First-principles data

Formula, Symmetry, Case, measured, Method, Remark, Result
La2IrNi2, Immm, -, -, PET-OMat-S (machine-learned potential), -, mean atomic volume 19.9 Å^3/atom
cesium pentafluoroaluminate, "P4/mmm, no. 123", -, -, PBEsol+D3(BJ), -, computed bandgap energy 6.19 eV
diyttrium carbide electride, -, (0001) in-plane biaxial strain of -1.6%, unstrained Y2C (R-3m): volume 22.71 Å³/atom (diffraction), LDA, -, mean atomic volume 21.0 Å^3/atom
Sr3PbTe4, "Pmmm, no. 47", -, -, PBEsol, -, bulk modulus B_0 37 GPa
Hf2ZrTaSi2, "Fmm2, no. 42", -, -, r2SCAN, -, mean atomic volume 18.0 Å^3/atom
HfZrPt2S6Se2, "Cm, no. 8", -, -, r2SCAN+D3(BJ), -, mean atomic volume 21.4 Å^3/atom
Y2AlInI8, "P-1, no. 2", -, -, rVV10, -, bulk modulus B_0 14 GPa
GaAl3AsSb3, "P3m1, no. 156", -, -, PBEsol, -, bulk modulus B_0 55 GPa
CsInBr3, Imm2, "-4.5% biaxial strain in the (001) plane, other dimensions held", -, r2SCANh, -, computed bandgap energy 3.61 eV
Ti2Sn, "I4/mmm, no. 139", +3.6% [001]/[100] shear strain, -, HSE06, without LO-TO splitting, highest-frequency Γ mode without LO–TO splitting 286 cm-1
BeScAlSe4, "I-4, no. 82", -, -, r2SCAN, -, computed bandgap energy 2.33 eV
zincblende indium nitride, -, (001) in-plane biaxial strain of +1.6%, unstrained InN (P63mc): volume 15.39 Å³/atom (diffraction), r2SCAN, -, mean atomic volume 15.8 Å^3/atom
NbMo3S4Se2Te2, "P3m1, no. 156", -, -, r2SCAN+D3(BJ), -, computed bandgap energy 0.00 eV
GaGeP, P3m1, -, -, r2SCAN, -, lowest zone-centre optic mode frequency (negative when imaginary) 66.70 cm-1
Al2BAs2Sb, "Imm2, no. 44", -, -, r2SCAN-L, -, CBM effective mass 0.28 m_e
SnSiO4, I-4, -, -, DD-RSH-CAM, -, computed bandgap energy 8.15 eV
Ta3CuZn2, "P4/mmm, no. 123", -, -, r2SCAN+rVV10, -, mean atomic volume 15.3 Å^3/atom
Rb5KO2Te, P4/mmm, -, -, PBEsol, doubtful: the gap is so narrow that the bands may be inverted, harmonic mean of the directional hole effective masses 1.153 m_e
Ca4H6BrCl, "C2/m, no. 12", (010) in-plane biaxial strain of -0.75%, -, SevenNet-0 (machine-learned potential), -, E(ε) − E(0) 0.353 meV per atom; direction-averaged in-plane stress σ_ip (positive for tension) -0.522 GPa
Rb2KTlCl4, P2/m, -, -, HSE06, -, computed min. direct gap 5.119 eV
La2IrAg, R3m, -, -, vdW-DF, -, mean atomic volume 30.7 Å^3/atom
TiTe2, Fd-3m, -, -, MS0, -, mean density of states in a window of roughly ±0.4 eV centred on E_F 0.381 states/eV per atom
RbYLuF7, "Amm2, no. 38", in the unit cell of CsYLuF7, -, HSE12, -, computed bandgap energy 9.26 eV
Na3HgF6, R3, at 12 GPa, -, PET-MAD-S 1.6 (machine-learned potential), -, mean atomic volume 11.6 Å^3/atom